First-principles data

Within G0W0 with spin-orbit coupling, tetragonal KBa₄Sb₃O [I4/mcm] is found to have a theoretical band gap of 2.0 eV. Within r2SCAN+rVV10, rhombohedral YCoSc₆Br₁₂ [R-3] is found to have a mean atomic volume of 27 Å³/atom. WNi3 [I4/mmm] was studied in DFT (r2SCAN), where its G equals 108 GPa and its Young's modulus (Y) equals 286 GPa. orthorhombic MgCuAl₃ [Pmma] was studied in r2SCAN+rVV10, where its mean atomic volume equals 16 Å³/atom. Within r2SCAN+U, La11V12O36 [P1] is found to have a ρ of 6.31 g cm⁻³ and an energy relative to the most stable decomposition products of 12 meV/atom. hexagonal LaPdTl [P-62m] was studied in DFT (r2SCAN), where its formation energy from the elements equals -0.8 eV/atom. Li2PtSb [F-43m] was studied in r2SCAN+rVV10, where its G equals 36 GPa and its Young's modulus (Y) equals 95 GPa. Within HSE06+D3, cubic Nd₃Au₃Bi₄ [I-43d] is found to have a ρ of 12.22 g cm⁻³ and an energy relative to the most stable decomposition products of -63 meV/atom. Within hybrid DFT (HSE06), tetragonal Ag₂TeF₆ [P4₂/mnm] is found to have a theoretical smallest valence-to-conduction band separation at the same k-point of 4.40 eV and a theoretical E_gap with SO coupling of 3.86 eV. Within r2SCAN+rVV10, a neutral Zn vacancy in CdZn3Se4 [P-43m] is found to have a vacancy-induced change in total magnetic moment of 0.73 μB. cubic Sc₆Mg₂N(111) surface [Fm-3m] was studied in DFT (r2SCAN), where its E_vac − E_F equals 4.0 eV. Within r2SCAN+U, triclinic Co₈GaB₁₅O₃₂ [P1] is found to have a theoretical band gap of 3.2 eV. monoclinic SrLaFeSnO₆ [Pc] was studied in r2SCAN+U, where its ρ equals 6.45 g cm⁻³ and its energy relative to the most stable decomposition products equals 24 meV/atom. In experiments on Ba2OTe (P4/nmm), the band gap is 2.93 eV (single crystal, optical absorption edge). Ba2OTe [P4/nmm] was studied in hybrid DFT (HSE06), where its theoretical band gap equals 2.6 eV. Within r2SCANh, triclinic Cd₈Ga₇SbP₈S₈ [P1] is found to have a theoretical E_gap with SO coupling of 1.38 eV, a ρ of 4.54 g cm⁻³ and an energy relative to the most stable decomposition products of 93 meV/atom. KCuO2 [Cmcm] was studied in TASK, where its theoretical min. direct gap minus E_g (TASK mGGA) equals 0.41 eV.